DFT results

Stillinger-Weber (force field) predicts that ordered Cd0.6Zn0.4Se0.6S0.2Te0.2 (space group Cm, no. 8) (-1% uniaxial strain along [010]) has a volume of 26 Å³ per atom.
PBEsol predicts that ordered Na1.5Li0.5ZnGeSe4 (space group P1, no. 1) has a mean electronic relative permittivity of 5.706 and a long-wavelength refractive index (mean over directions) of 2.389.
HSE06 gives BaPdO3 (space group C2/m, no. 12) a calculated smallest direct gap of 3.434 eV.
optB88-vdW predicts that InGa4Bi5 (space group I-4m2) has a density of states within about 0.2 eV of the Fermi level of 0.157 states/eV per atom.
HSE06 gives Pd3Cu5 (space group Cmmm, no. 65) (+2.4% uniaxial strain along [001], other dimensions held) a calculated band gap of 0.0 eV.
Measurements on unstrained BiFeO3 (rhombohedral R3c) find a highest zone-centre phonon of 525 cm⁻¹ (bulk sample, E mode, Raman spectroscopy). HSE06 predicts that rhombohedral bismuth ferrite (-1% biaxial strain in the (0001) plane) (remark: without LO-TO splitting) has a top optical phonon of 687 cm⁻¹.
HSE06 predicts that ordered SrCaCdAsSb0.5P0.5 (space group Cm, no. 8) has a mean distance from Sb to its 8 nearest neighbours of 3.154 Å and a mean distance from P to its 8 nearest neighbours of 3.037 Å.
HSE06+BSE gives SrMgO4 (space group C2) a binding energy of the lowest direct exciton of 2.915 eV and an energy of the lowest bright exciton of 4.555 eV.
PBEsol gives HfSiCSn (space group P3m1, no. 156) (on the lattice of GeSiCSn) a lowest optical phonon at the zone centre (negative if imaginary) of 93.37 cm⁻¹.
r2SCAN gives Na2CdSiSe4 (space group I-4, no. 82) a hole mass (harmonic mean over directions) of 1.078 m_e.
PBEsol predicts that MgNbGa2 (space group P4/mmm, no. 123) has a volume of 16 Å³ per atom.
PBEsol predicts that VRuIrPt (space group Pmmm) has a transverse speed of sound in a polycrystal of 3.575 km/s and an elastic Debye temperature of 493.1 K.
Experimentally, unstrained PbSe (halite, Fm-3m) has a band gap of 0.27 eV. rev-vdW-DF2 predicts that rock-salt PbSe (space group Fm-3m) (+1% biaxial strain in the (110) plane) has a calculated band gap of 0.3 eV.
PBEsol predicts that Sc3Pt2Al (space group Immm, no. 71) has a lowest optical phonon at the zone centre (negative if imaginary) of 57.43 cm⁻¹.
PET-OMAD-S (machine-learned potential) gives ordered CdSn0.5Si0.5N2 (space group I-4, no. 82) an elastic constant C44 of 85.27 GPa, a Poisson's ratio (Hill average) of 0.320, a longitudinal speed of sound in a polycrystal of 5.902 km/s, a transverse speed of sound in a polycrystal of 3.038 km/s and an elastic Debye temperature of 425.1 K.
AM05 predicts that Rb4IBr3F4 (space group Amm2, no. 38) has a hole mass (harmonic mean over directions) of 2.090 m_e.
MACE-MPA-0 (machine-learned potential) gives Na3SeO4H (space group P-43m, no. 215) a volume of 15 Å³ per atom.
vdW-DF-cx gives NaNbSe3 (space group R-3, no. 148) an energy of formation of -0.9 eV per atom.
r2SCAN predicts that FeNi5Ga2 (space group I4/mmm) has a density of 8.957 g/cm³, a mean distance to the nearest neighbour of 2.501 Å, a lattice constant a of 5.126 Å, a lattice constant c of 6.897 Å, a mean distance from Fe to its 12 nearest neighbours of 2.522 Å and a mean distance from Ni to its 12 nearest neighbours of 2.522 Å.
HSE06 predicts that YPdZn4 (space group R3m, no. 160) has an energy of formation of -0.5 eV per atom.
PBEsol+U predicts that BaMoAsO6 (space group P312) has a volume of 14 Å³ per atom.
HSE12 gives Cs2HgF5 (space group P4/mmm, no. 123) an elastic constant C33 of 57.98 GPa, an elastic constant C44 of 4.91 GPa, a Poisson's ratio (Hill average) of 0.308, a longitudinal speed of sound in a polycrystal of 2.285 km/s, a transverse speed of sound in a polycrystal of 1.203 km/s and an elastic Debye temperature of 138.6 K.
As measured, MnCr2S4 (Fd-3m) has an ordered moment of 4.7 μB (powder, for Mn, 4.2 K, neutron diffraction). PBEsol+SOC predicts that manganese thiochromite (space group P-1, no. 2) has a largest spin moment on one atom of 3.738 μB and a largest orbital moment on one atom, in size of 0.018 μB.
PBEsol gives ordered Cd0.2Mg0.4Zn0.4S0.2Te0.8 (space group Cm, no. 8) a mean electron mass of 0.13 electron masses.